{"formula": "Cs2UO2Cl4", "sg": "C2/m", "xc": "GGA-PBEsol", "volume [Å³/atom]": 28.6, "expt.": "volume 28.58 Å³/atom (100 K, diffraction)"}
{"formula": "ScPt2Cd", "sg": "P4/mmm", "case": "pressurized to 10 GPa", "xc": "PET-OMAD-S (machine-learned potential)", "volume [Å³/atom]": 16.0}
{"formula": "Sr2PdGa3", "sg": "Fmmm", "xc": "r²SCAN", "volume [Å³/atom]": 25.3}
{"formula": "CeRuSbO", "sg": "P4/nmm", "xc": "MS1", "volume [Å³/atom]": 19.2}